* MgZnO2 in P3m1: r2SCAN meta-GGA total magnetic moment per atom 0.0 μB per atom
* AlN: r2SCAN meta-GGA total magnetic moment per atom 0.0 μB per atom
* olivine LiFePO4: r2SCAN meta-GGA total magnetic moment per atom 0.0 μB per atom; vs measured: saturation moment per atom 0.6286 μB (orthorhombic olivine, single crystal, in a saturating field, 5 K, pulsed-field magnetization)
* tetragonal GaAl3N4 in I-42m: r2SCAN meta-GGA total magnetic moment per atom 0.0 μB per atom